Relaxed structures from a DFT study of Au on Ti's site in BaTiO3 (R3m)

They can include metastable forms and reference structures, such as a clean host or a free molecule. Learned potentials proposed many of the starting structures, and made any amorphous part.

A periodic cell (AuBa12O36Ti11, charge -1), relaxed in r2SCAN with forces of up to 0.19 eV/Å left:
60
Lattice="-5.6797 6.5584 -4.6628 2.8399 8.198 4.6628 5.6797 6.5584 -4.6628" pbc="T T T"
Ba 0.01 13.117 -9.27
O 1.735 12.115 -7.06
Ba 0.025 9.866 -6.988
O -1.417 12.291 -6.967
O -2.832 9.839 -6.892
O 1.427 17.222 -6.908
Au 0.001 13.12 -5.792
Ba 2.85 11.482 -4.674
O -2.785 6.542 -4.642
O 2.832 6.529 -4.556
O -1.387 9.028 -4.574
O 1.407 9.022 -4.579
O 4.271 9.043 -4.581
O -4.267 9.067 -4.554
O 0.01 11.44 -4.587
Ba -2.819 11.514 -4.645
O 1.437 13.969 -4.575
O 4.216 13.964 -4.596
O 2.836 16.373 -4.57
O 1.401 18.835 -4.561
Ti -0.016 9.782 -3.526
Ti 5.683 9.851 -3.538
Ti 2.878 14.784 -3.532
Ba 0.012 3.296 -2.322
O -1.293 5.757 -2.276
Ba -2.855 8.167 -2.323
O 0.012 8.218 -2.273
Ba 2.871 8.189 -2.29
O 5.677 8.232 -2.292
O -1.453 10.658 -2.278
O 1.437 10.664 -2.276
O 4.246 10.668 -2.253
Ba -0.032 13.137 -2.336
O 2.834 13.104 -2.273
Ba 5.64 13.108 -2.3
O 1.394 15.619 -2.268
O 4.251 15.576 -2.261
O 5.74 17.923 -2.273
O 1.428 5.779 -2.213
O -2.915 13.076 -2.168
O -1.431 15.66 -2.169
Ti 0.021 6.543 -1.226
Ti -2.856 11.478 -1.229
Ti 2.785 11.485 -1.233
Ti -0.008 16.394 -1.228
Ti 5.685 16.408 -1.197
Ba 5.64 9.823 0.017
Ba -0.032 9.851 -0.001
O -1.366 12.27 0.008
O 1.504 12.271 0.016
Ba 2.857 14.739 -0.008
O 0.003 4.916 0.086
O 1.356 7.423 0.109
O 2.787 9.856 0.092
O 4.31 12.312 0.1
O 4.068 7.469 0.367
Ti -0.001 13.116 1.039
Ti 2.713 8.268 1.149
Ti 5.691 13.095 1.112
O 1.384 8.997 2.504

A periodic cell (AuBa12O36Ti11, charge -1, atomic moments summing to 2 μB), relaxed in r2SCAN with forces of up to 0.11 eV/Å left:
60
Lattice="-5.6797 6.5584 -4.6628 2.8399 8.198 4.6628 5.6797 6.5584 -4.6628" pbc="T T T"
Ba -0.001 13.12 -9.287
Ba -0.003 9.858 -6.975
O 1.534 12.222 -7.011
O -2.849 9.801 -6.92
O 2.853 9.785 -6.92
O 1.452 17.246 -6.934
Au 0.005 13.118 -5.782
Ba -2.833 11.477 -4.655
O -2.82 6.533 -4.601
Ba 0.002 6.542 -4.647
O 2.827 6.531 -4.611
O -1.402 9.007 -4.553
O 1.418 8.994 -4.572
O 4.263 9.05 -4.617
Ba 2.837 11.479 -4.64
O 4.249 13.975 -4.57
O 2.85 16.402 -4.566
O 1.393 18.837 -4.614
O 0.013 11.366 -4.499
O 1.5 14 -4.495
Ti -0.009 9.766 -3.51
Ti 5.681 9.822 -3.541
Ti 2.892 14.799 -3.529
O 4.16 5.673 -2.355
O 5.675 8.328 -2.358
Ba -0.001 3.286 -2.324
Ba -2.854 8.185 -2.317
Ba 2.855 8.191 -2.307
O 4.239 10.695 -2.266
Ba 0.001 13.115 -2.31
Ba 5.674 13.113 -2.317
O -1.379 5.759 -2.246
O 1.384 5.763 -2.249
O 0.007 8.191 -2.239
O -1.448 10.648 -2.242
O 1.458 10.653 -2.226
O -2.841 13.098 -2.219
O 2.849 13.104 -2.229
O -1.406 15.593 -2.211
O 1.409 15.618 -2.23
O 4.272 15.596 -2.249
Ti 0.001 6.513 -1.21
Ti -2.846 11.478 -1.234
Ti 2.832 11.497 -1.212
Ti -0.006 16.4 -1.234
Ti 5.679 16.421 -1.198
Ba 0.005 9.847 0.012
Ba 5.672 9.84 0.007
O 1.41 2.508 0.058
O -0.004 4.944 0.064
O 1.43 7.404 0.105
O 2.834 9.825 0.109
O -1.381 12.295 0.051
O 1.426 12.297 0.067
O 4.275 12.29 0.083
O 4.182 7.434 0.172
Ti 2.781 8.227 1.142
Ti -0.029 13.133 1.095
Ti 5.709 13.12 1.097
O 1.406 9.017 2.432

A periodic cell (AuBa12O36Ti11, charge +1), relaxed in r2SCAN with forces of up to 0.22 eV/Å left:
60
Lattice="-5.6797 6.5584 -4.6628 2.8399 8.198 4.6628 5.6797 6.5584 -4.6628" pbc="T T T"
Ba -0.001 13.114 -9.283
Ba -0.003 9.859 -6.964
O -1.411 12.307 -6.962
O -0.001 14.776 -6.953
O -2.845 9.827 -6.911
O 2.847 9.782 -6.9
O 1.43 12.28 -6.947
O 1.432 17.229 -6.937
Au 0.009 13.124 -5.772
Ti 2.831 8.293 -5.744
Ba -2.817 11.484 -4.655
O -2.827 6.541 -4.577
O 2.831 6.539 -4.602
O -1.379 9.033 -4.56
O 1.431 9.001 -4.609
O 4.254 9.023 -4.62
O 0.009 11.473 -4.604
Ba 2.828 11.5 -4.634
O 1.43 13.948 -4.591
O -1.42 13.959 -4.603
O 4.241 13.963 -4.583
Ba 0 16.386 -4.646
O 2.839 16.38 -4.585
O 1.394 18.852 -4.599
Ti 5.731 9.851 -3.535
Ti 2.945 14.823 -3.489
Ti -0.047 9.737 -3.445
Ba -0.001 3.275 -2.322
Ba -2.855 8.175 -2.296
O 0.007 8.232 -2.284
Ba 2.856 8.181 -2.28
O -1.429 10.656 -2.265
O 1.443 10.663 -2.255
O 4.234 10.677 -2.262
Ba 0.001 13.119 -2.323
Ba 5.675 13.131 -2.305
O 4.234 15.561 -2.294
O -1.382 5.761 -2.233
O 1.382 5.773 -2.239
O -2.827 13.078 -2.242
O 2.833 13.087 -2.238
O -1.389 15.59 -2.232
O 1.394 15.601 -2.246
Ti 2.837 11.457 -1.255
Ti 0.004 16.382 -1.251
Ti 0.002 6.486 -1.191
Ti -2.84 11.485 -1.226
Ba 0.001 9.85 0.04
Ba 2.84 14.736 0.012
O 1.382 2.502 0.083
O -0.007 4.913 0.075
O 1.445 7.394 0.091
O 2.844 9.823 0.091
O -1.392 12.298 0.068
O 1.383 12.314 0.094
O 4.297 12.315 0.091
Ti -0.001 13.119 1.077
Ti 5.68 13.091 1.085
Ti 2.729 8.254 1.186
O 1.45 8.994 2.37

A periodic cell (AuBa12O36Ti11, charge -3), relaxed in r2SCAN with forces of up to 0.19 eV/Å left:
60
Lattice="-5.6797 6.5584 -4.6628 2.8399 8.198 4.6628 5.6797 6.5584 -4.6628" pbc="T T T"
Ba 0.003 13.123 -9.266
O 1.67 12.12 -7.008
O 2.876 9.75 -6.932
O -2.873 9.763 -6.924
Ba -0.001 9.885 -6.949
O 1.458 17.28 -6.94
Au 0.016 13.111 -5.932
Ba -2.79 11.499 -4.653
O -2.825 6.535 -4.598
Ba 0.004 6.538 -4.634
O 2.824 6.519 -4.597
O 4.253 9.073 -4.616
Ba 2.798 11.511 -4.639
O 4.255 13.984 -4.561
Ba -0.009 16.354 -4.647
O 1.388 18.822 -4.606
O -1.425 8.981 -4.535
O 1.428 8.976 -4.547
O 2.852 16.434 -4.539
O 0.003 11.303 -4.369
O 1.527 14.051 -4.385
Ti 5.684 9.853 -3.554
Ti 0.004 9.75 -3.488
Ti 2.894 14.796 -3.509
O 5.659 8.494 -2.37
Ba 0.009 3.287 -2.322
O 4.015 5.578 -2.349
O -1.363 5.746 -2.262
O 1.363 5.75 -2.258
Ba -2.881 8.166 -2.287
Ba 2.889 8.176 -2.279
O 4.228 10.732 -2.279
Ba 0.009 13.114 -2.343
Ba 5.674 13.116 -2.303
O 0.005 8.164 -2.2
O -1.469 10.614 -2.201
O 1.461 10.611 -2.2
O -2.857 13.102 -2.177
O 2.858 13.122 -2.213
O -1.431 15.595 -2.162
O 1.422 15.641 -2.188
O 4.281 15.611 -2.203
Ti 0 6.511 -1.202
Ti -2.842 11.467 -1.209
Ti 2.848 11.498 -1.193
Ti -0.002 16.402 -1.211
Ti 5.684 16.419 -1.19
Ba 0.009 9.845 0.016
O -1.389 12.289 0.042
O 1.422 2.526 0.063
O -0.008 4.993 0.055
O 1.415 7.401 0.113
O 2.828 9.828 0.117
O 4.228 12.247 0.069
O 1.453 12.274 0.054
O 4.142 7.447 0.29
Ti -0.006 13.119 1.079
Ti 5.69 13.107 1.093
Ti 2.788 8.223 1.158
O 1.399 9.007 2.49

A periodic cell (AuBa12O36Ti11, charge -2, atomic moments summing to 1 μB), relaxed in r2SCAN with forces of up to 0.14 eV/Å left:
60
Lattice="-5.6797 6.5584 -4.6628 2.8399 8.198 4.6628 5.6797 6.5584 -4.6628" pbc="T T T"
Ba 0 13.131 -9.269
O 1.547 12.2 -7.012
O -2.836 9.793 -6.912
O 2.84 9.774 -6.912
Ba -0.001 9.862 -6.948
Au 0.004 13.101 -5.799
O -2.837 6.526 -4.593
Ba 0.001 6.526 -4.635
O 2.839 6.519 -4.593
O 1.431 8.95 -4.551
O 4.252 9.073 -4.64
Ba -2.794 11.482 -4.646
Ba 2.805 11.492 -4.631
O 4.236 13.979 -4.551
O 1.394 18.838 -4.596
O -1.42 8.956 -4.54
O 1.499 14.001 -4.491
O 2.83 16.41 -4.535
O 0.008 11.262 -4.331
Ti 5.69 9.848 -3.564
Ti -0.001 9.712 -3.476
Ti 2.874 14.789 -3.513
O 4.155 5.654 -2.354
O 5.66 8.503 -2.395
Ba 0.007 3.289 -2.325
Ba -2.88 8.178 -2.294
Ba 2.888 8.186 -2.288
O -4.217 10.737 -2.285
O 4.22 10.748 -2.275
Ba 0.006 13.098 -2.314
Ba 5.673 13.122 -2.303
O -1.386 5.746 -2.248
O 1.393 5.753 -2.245
O 0.005 8.156 -2.186
O -1.474 10.606 -2.186
O 1.471 10.606 -2.177
O -2.828 13.111 -2.194
O 2.826 13.118 -2.214
O -1.41 15.593 -2.199
O 1.406 15.611 -2.22
O 4.27 15.591 -2.232
Ti -0.002 6.499 -1.194
Ti -2.842 11.475 -1.214
Ti 2.838 11.487 -1.203
Ti 0 16.396 -1.216
Ti 5.681 16.42 -1.184
O 1.422 2.526 0.038
Ba 0.004 9.842 0.028
Ba 5.673 9.831 0.002
O -0.006 5.003 0.051
O 1.435 7.405 0.12
O 2.848 9.828 0.127
O -1.391 12.29 0.063
O 1.425 12.29 0.08
O 4.266 12.283 0.089
O 4.172 7.429 0.195
Ti -0.028 13.129 1.106
Ti 5.704 13.117 1.115
Ti 2.801 8.217 1.153
O 1.401 9.017 2.451

A periodic cell (AuBa12O36Ti11, atomic moments summing to 1 μB), relaxed in r2SCAN with forces of up to 0.20 eV/Å left:
60
Lattice="-5.6797 6.5584 -4.6628 2.8399 8.198 4.6628 5.6797 6.5584 -4.6628" pbc="T T T"
Ba -0.004 13.126 -9.285
Ba 0.001 9.857 -6.96
O -1.422 12.29 -6.969
O 1.437 12.272 -6.957
O 1.444 17.261 -6.951
O -2.828 9.82 -6.919
O 2.83 9.783 -6.916
Ti 2.83 8.287 -5.761
Au 0.007 13.119 -5.768
O 4.248 9.042 -4.658
Ba -2.818 11.489 -4.653
Ba -0.001 16.39 -4.66
O -2.845 6.533 -4.583
Ba 0.003 6.535 -4.647
O 2.85 6.527 -4.608
O -1.4 8.988 -4.551
O 1.442 8.957 -4.605
Ba 2.83 11.496 -4.633
O -1.43 13.96 -4.585
O 1.435 13.954 -4.577
O 4.229 13.967 -4.58
O 2.826 16.383 -4.572
O 1.404 18.849 -4.604
O 0.03 11.322 -4.475
Ti -0.063 9.751 -3.459
Ti 5.738 9.843 -3.536
Ti 2.925 14.813 -3.495
O 5.659 8.369 -2.385
Ba -0.006 3.283 -2.326
O 1.398 5.764 -2.251
Ba -2.86 8.177 -2.295
Ba 2.857 8.188 -2.289
O 4.224 10.716 -2.27
Ba 0.003 13.109 -2.32
Ba 5.673 13.134 -2.315
O 4.238 15.56 -2.295
O -1.394 5.758 -2.244
O 0.013 8.193 -2.246
O -1.443 10.628 -2.237
O 1.459 10.642 -2.214
O -2.814 13.088 -2.236
O 2.819 13.099 -2.231
O -1.388 15.591 -2.233
O 1.393 15.6 -2.245
Ti 0.003 6.494 -1.2
Ti -2.843 11.492 -1.215
Ti 2.839 11.463 -1.244
Ti 0.003 16.392 -1.244
O 1.401 2.524 0.044
Ba 0.003 9.844 0.038
O -0.007 4.959 0.051
O 1.454 7.398 0.092
O 2.86 9.826 0.099
O -1.402 12.296 0.066
O 1.377 12.316 0.098
O 4.305 12.315 0.096
Ti -0.012 13.125 1.092
Ti 5.691 13.106 1.098
Ti 2.752 8.248 1.175
O 1.449 8.993 2.368

A periodic cell (AuBa26O78Ti25, charge -1, atomic moments summing to 2 μB), relaxed in r2SCAN:
130
Lattice="-2.8399 11.4772 -4.6628 -8.5196 -1.6396 -9.3255 -5.6797 6.5584 9.3255" pbc="T T T"
Ba -11.353 9.834 -13.962
O -9.822 8.947 -11.685
O -9.922 4.107 -11.574
Au -11.36 9.833 -10.465
O -8.516 3.268 -9.252
Ba -8.525 8.193 -9.336
O -9.961 5.721 -9.232
O -11.365 8.085 -9.165
O -12.878 10.709 -9.171
O -9.845 10.711 -9.171
O -7.094 10.678 -9.235
O -14.222 13.112 -9.236
Ti -8.514 1.61 -8.253
Ti -11.357 6.486 -8.21
Ti -8.463 11.509 -8.213
O -8.52 0.132 -7.021
Ba -8.513 4.908 -6.999
Ba -11.354 9.833 -6.988
Ba -5.675 9.83 -6.999
O -9.979 2.495 -6.912
O -7.061 2.496 -6.916
O -11.37 4.898 -6.897
O -5.674 4.899 -6.904
O -12.814 7.378 -6.888
O -9.906 7.373 -6.888
O -7.116 7.383 -6.912
O -8.503 9.809 -6.899
O -12.763 12.318 -6.897
O -9.953 12.321 -6.889
Ti -11.36 3.256 -5.906
Ti -5.678 3.272 -5.916
Ti -8.5 8.2 -5.91
Ti -11.371 13.121 -5.907
Ba -8.514 1.629 -4.667
Ba -11.352 6.556 -4.663
Ba -5.682 6.555 -4.668
Ba -14.194 11.478 -4.66
Ba -8.52 11.469 -4.664
O -5.658 1.636 -4.574
O -9.912 4.102 -4.575
O -7.12 4.102 -4.575
O -4.233 4.123 -4.576
O -8.511 6.518 -4.572
O -12.756 9.027 -4.578
O -9.965 9.026 -4.578
O -7.095 9.006 -4.585
O -4.284 9.003 -4.619
O -11.356 11.44 -4.577
O -5.701 11.449 -4.616
O -15.586 13.926 -4.617
O -12.772 13.936 -4.583
O -9.91 13.947 -4.566
Ti -8.515 4.912 -3.582
Ti -2.837 4.919 -3.583
Ti -11.357 9.829 -3.579
Ti -5.659 9.843 -3.59
Ti -14.217 14.758 -3.585
O -4.377 10.582 -2.36
O -4.241 0.836 -2.254
O -2.848 3.25 -2.253
Ba -11.353 3.283 -2.329
Ba -5.678 3.28 -2.331
O -9.955 5.752 -2.255
O -5.694 8.14 -2.25
Ba -14.192 8.198 -2.338
O -11.347 8.167 -2.257
Ba -8.516 8.19 -2.343
Ba -2.835 8.211 -2.33
O -7.156 10.663 -2.252
O -14.18 13.058 -2.25
Ba -11.365 13.112 -2.34
Ba -5.666 13.097 -2.333
O -12.723 15.588 -2.251
O -8.516 3.252 -2.248
O -12.756 5.749 -2.243
O -7.076 5.731 -2.238
O -4.278 5.746 -2.241
O -12.798 10.651 -2.248
O -9.929 10.668 -2.242
O -8.523 13.088 -2.241
Ti -11.358 6.55 -1.253
Ti -5.675 6.551 -1.254
Ti -8.525 11.471 -1.254
Ti -2.821 1.639 -1.247
Ti -14.199 11.453 -1.246
O -1.413 2.481 0.045
O -11.333 4.895 0.049
Ba -8.517 4.91 -0.006
Ba -2.835 4.901 -0.007
O -12.785 7.403 0.048
Ba -11.363 9.833 -0.01
Ba -5.677 9.832 -0.008
Ba -8.537 14.756 -0.006
O -4.278 2.464 0.096
O -5.679 4.881 0.093
O -9.916 7.389 0.092
O -7.123 7.389 0.091
O -4.247 7.358 0.096
O -8.519 9.809 0.089
O -12.759 12.311 0.088
O -9.974 12.304 0.085
O -7.106 12.313 0.092
O -11.364 14.73 0.086
Ti -5.68 3.272 1.082
Ti -8.521 8.193 1.078
Ti -11.362 13.109 1.078
Ti -5.74 13.142 1.113
Ba -11.371 6.545 2.329
Ba -5.686 6.551 2.334
Ba -8.53 11.473 2.331
O -7.109 4.114 2.426
O -4.236 4.107 2.425
O -8.517 6.536 2.418
O -9.958 9.029 2.419
O -7.079 9.029 2.421
O -5.696 11.451 2.433
O -9.909 13.944 2.406
O -7.123 13.938 2.409
O -8.516 16.37 2.421
Ti -8.521 4.916 3.407
Ti -5.679 9.835 3.411
Ti -8.53 14.762 3.417
Ba -8.508 8.206 4.656
O -7.068 5.754 4.757
O -4.284 5.758 4.756
O -5.684 8.175 4.76
O -7.123 10.67 4.756
O -8.519 13.095 4.754
Ti -5.674 6.558 5.743
O -7.12 7.387 7.085

A periodic cell (AuBa26O78Ti25, charge +1), relaxed in r2SCAN with forces of up to 0.11 eV/Å left:
130
Lattice="-2.8399 11.4772 -4.6628 -8.5196 -1.6396 -9.3255 -5.6797 6.5584 9.3255" pbc="T T T"
Ba -11.357 9.857 -13.897
O -9.918 4.127 -11.506
O -9.95 9.033 -11.537
Au -11.365 9.855 -10.373
Ba -8.524 8.216 -9.271
O -8.53 3.248 -9.174
O -9.974 5.763 -9.172
O -11.367 8.198 -9.188
O -12.8 10.691 -9.192
O -9.932 10.681 -9.189
O -7.126 10.687 -9.179
O -14.205 13.133 -9.197
Ti -8.501 1.678 -8.198
Ti -11.37 6.469 -8.132
Ti -8.423 11.544 -8.126
O -8.531 0.017 -6.875
O -9.977 2.501 -6.851
O -7.089 2.487 -6.856
Ba -8.514 4.93 -6.937
O -11.367 4.952 -6.886
O -9.921 7.408 -6.853
Ba -5.68 9.848 -6.945
Ba -11.363 9.855 -6.93
O -12.758 12.33 -6.857
O -9.967 12.326 -6.854
O -5.684 4.903 -6.847
O -12.809 7.415 -6.85
O -7.126 7.407 -6.846
O -8.525 9.823 -6.848
Ti -5.676 3.294 -5.864
Ti -8.538 8.203 -5.876
Ti -11.35 13.127 -5.88
Ti -11.366 3.246 -5.838
Ba -8.516 1.655 -4.605
Ba -11.364 6.576 -4.606
Ba -5.687 6.567 -4.615
Ba -14.199 11.494 -4.607
Ba -8.523 11.494 -4.607
O -5.681 1.627 -4.515
O -9.923 4.136 -4.528
O -7.13 4.126 -4.52
O -4.235 4.133 -4.519
O -8.521 6.55 -4.521
O -9.965 9.05 -4.518
O -4.265 9.027 -4.548
O -12.757 9.051 -4.521
O -7.059 9.05 -4.515
O -11.365 11.467 -4.519
O -5.695 11.455 -4.53
O -15.587 13.951 -4.533
O -12.813 13.972 -4.518
O -9.924 13.965 -4.521
Ti -8.524 4.935 -3.538
Ti -2.836 4.947 -3.538
Ti -5.71 9.846 -3.532
Ti -11.363 9.852 -3.535
Ti -14.178 14.768 -3.549
Ba -11.364 3.307 -2.276
Ba -5.679 3.309 -2.285
Ba -14.193 8.216 -2.288
Ba -8.528 8.208 -2.281
Ba -2.843 8.225 -2.268
Ba -11.358 13.13 -2.284
Ba -5.676 13.12 -2.267
O -4.279 0.823 -2.229
O -2.851 3.247 -2.185
O -8.525 3.268 -2.189
O -12.765 5.767 -2.182
O -9.971 5.769 -2.191
O -7.077 5.769 -2.189
O -4.287 5.771 -2.188
O -11.364 8.187 -2.19
O -5.68 8.191 -2.194
O -12.812 10.688 -2.181
O -9.917 10.689 -2.188
O -7.124 10.681 -2.194
O -4.263 10.674 -2.218
O -14.2 13.103 -2.187
O -8.52 13.106 -2.181
O -12.761 15.602 -2.19
Ti -2.786 1.677 -1.166
Ti -11.363 6.57 -1.203
Ti -5.684 6.579 -1.207
Ti -14.202 11.507 -1.213
Ti -8.53 11.491 -1.204
Ba -8.52 4.939 0.045
Ba -2.851 4.921 0.045
Ba -11.356 9.852 0.045
O -4.292 2.478 0.142
O -1.427 2.482 0.121
O -11.355 4.909 0.137
O -5.682 4.902 0.145
O -12.814 7.415 0.14
O -9.923 7.407 0.147
O -7.126 7.411 0.144
O -4.241 7.405 0.147
O -8.52 9.831 0.145
Ba -5.683 9.854 0.056
O -12.764 12.322 0.148
O -9.972 12.327 0.145
O -7.074 12.335 0.148
O -11.367 14.741 0.147
Ba -8.542 14.773 0.051
Ti -5.69 3.286 1.119
Ti -8.527 8.212 1.123
Ti -11.374 13.128 1.127
Ti -5.776 13.176 1.208
Ba -11.374 6.566 2.395
Ba -5.695 6.566 2.381
Ba -8.535 11.49 2.381
O -7.077 13.943 2.428
O -7.127 4.126 2.48
O -4.232 4.141 2.481
O -8.525 6.546 2.477
O -9.971 9.046 2.478
O -7.077 9.053 2.476
O -5.68 11.476 2.468
O -9.896 13.966 2.48
O -8.512 16.371 2.481
Ti -8.526 4.935 3.456
Ti -5.682 9.857 3.456
Ti -8.563 14.806 3.502
Ba -8.506 8.225 4.708
O -7.076 5.768 4.814
O -4.284 5.776 4.803
O -5.684 8.186 4.811
O -7.125 10.692 4.81
O -8.51 13.104 4.801
Ti -5.676 6.579 5.788
O -7.138 7.399 7.145

A periodic cell (AuBa26O78Ti25, charge -3), relaxed in r2SCAN:
130
Lattice="-2.8399 11.4772 -4.6628 -8.5196 -1.6396 -9.3255 -5.6797 6.5584 9.3255" pbc="T T T"
Ba -11.353 9.833 -13.951
O -9.678 8.879 -11.715
O -9.938 4.111 -11.592
Au -11.368 9.825 -10.606
O -8.508 3.325 -9.295
O -9.958 5.71 -9.256
Ba -8.561 8.207 -9.348
O -7.069 10.678 -9.254
O -11.385 8.032 -9.067
O -12.936 10.721 -9.081
O -9.801 10.74 -9.088
Ti -8.51 1.619 -8.268
Ti -11.354 6.474 -8.206
Ti -8.463 11.519 -8.213
O -8.514 0.29 -7.05
Ba -8.518 4.915 -7.002
Ba -11.355 9.829 -7.031
Ba -5.68 9.832 -7.006
O -9.989 2.526 -6.939
O -7.049 2.533 -6.946
O -11.39 4.881 -6.865
O -5.671 4.911 -6.909
O -9.906 7.345 -6.875
O -7.116 7.373 -6.93
O -8.486 9.802 -6.896
O -12.776 12.328 -6.892
O -9.936 12.338 -6.879
Ti -11.359 3.243 -5.901
Ti -5.682 3.268 -5.914
Ti -8.493 8.206 -5.903
Ti -11.39 13.125 -5.901
Ba -8.518 1.587 -4.676
Ba -5.691 6.546 -4.673
Ba -11.352 6.55 -4.665
Ba -14.198 11.475 -4.659
Ba -8.529 11.47 -4.672
O -5.649 1.66 -4.598
O -9.914 4.084 -4.572
O -7.118 4.092 -4.585
O -4.235 4.131 -4.582
O -8.514 6.495 -4.571
O -12.769 9.019 -4.581
O -9.977 9.016 -4.586
O -7.157 8.96 -4.612
O -4.298 8.99 -4.64
O -11.353 11.427 -4.589
O -5.713 11.45 -4.639
O -15.591 13.919 -4.641
O -12.709 13.909 -4.614
O -9.896 13.947 -4.559
Ti -8.515 4.895 -3.578
Ti -2.842 4.924 -3.576
Ti -11.364 9.828 -3.584
Ti -5.678 9.839 -3.61
Ti -14.21 14.745 -3.599
O -4.529 10.491 -2.381
Ba -11.358 3.28 -2.334
O -8.514 3.252 -2.261
Ba -5.681 3.276 -2.33
O -2.852 3.26 -2.257
O -9.955 5.745 -2.265
O -5.73 8.099 -2.271
Ba -14.196 8.199 -2.342
O -11.344 8.157 -2.268
Ba -8.527 8.178 -2.348
Ba -2.837 8.241 -2.321
O -12.794 10.636 -2.267
O -7.206 10.651 -2.277
O -14.155 13.036 -2.283
Ba -11.366 13.105 -2.343
Ba -5.641 13.079 -2.326
O -12.681 15.583 -2.277
O -4.222 0.853 -2.236
O -12.762 5.744 -2.239
O -7.082 5.706 -2.236
O -4.278 5.742 -2.246
O -9.95 10.665 -2.246
O -8.524 13.087 -2.243
Ti -8.528 11.471 -1.252
Ti -2.818 1.644 -1.238
Ti -11.36 6.543 -1.249
Ti -5.671 6.55 -1.248
Ti -14.205 11.439 -1.242
O -1.417 2.49 0.021
O -11.318 4.896 0.017
Ba -8.511 4.907 -0.008
Ba -2.84 4.904 -0.007
O -12.772 7.406 0.017
Ba -11.362 9.836 -0.017
Ba -5.656 9.84 -0.017
Ba -8.543 14.754 -0.003
O -4.265 2.463 0.107
O -5.68 4.87 0.095
O -4.272 7.331 0.082
O -9.92 7.384 0.093
O -7.129 7.386 0.089
O -8.525 9.803 0.085
O -12.762 12.322 0.075
O -9.987 12.304 0.08
O -7.143 12.302 0.075
O -11.367 14.736 0.08
O -5.72 14.762 0.08
Ti -5.676 3.268 1.094
Ti -8.521 8.19 1.083
Ti -11.377 13.113 1.08
Ti -5.758 13.14 1.112
Ba -11.393 6.528 2.331
Ba -5.689 6.544 2.336
Ba -8.543 11.472 2.328
O -7.092 4.115 2.433
O -4.24 4.092 2.426
O -8.517 6.539 2.414
O -9.958 9.028 2.41
O -7.097 9.021 2.422
O -9.924 13.947 2.396
O -7.155 13.942 2.431
O -8.527 16.384 2.427
O -4.326 8.998 2.459
O -5.73 11.441 2.452
Ti -8.529 4.916 3.413
Ti -5.688 9.832 3.418
Ti -8.544 14.764 3.425
Ba -8.514 8.207 4.658
O -7.067 5.754 4.76
O -4.294 5.758 4.767
O -5.698 8.175 4.773
O -7.136 10.668 4.762
O -8.532 13.103 4.758
Ti -5.682 6.554 5.752
O -7.111 7.386 7.092
